{"formula": "NbS2Br2", "sg": "P-1", "xc": "rVV10", "volume [Å³ per atom]": 25}
{"formula": "CuTiZr4", "sg": "P4/mmm", "xc": "r2SCAN+SOC", "volume [Å³ per atom]": 20}
{"formula": "Nb3Sb", "sg": "Pm-3n", "case": "at 8 GPa", "xc": "LDA", "volume [Å³ per atom]": 17, "observed": "Nb3Sb (Pm-3n) at ambient pressure: volume 18.19 Å³/atom (diffraction)"}
{"formula": "BrF3Na2Pd", "sg": "Amm2", "xc": "r2SCAN", "volume [Å³ per atom]": 17}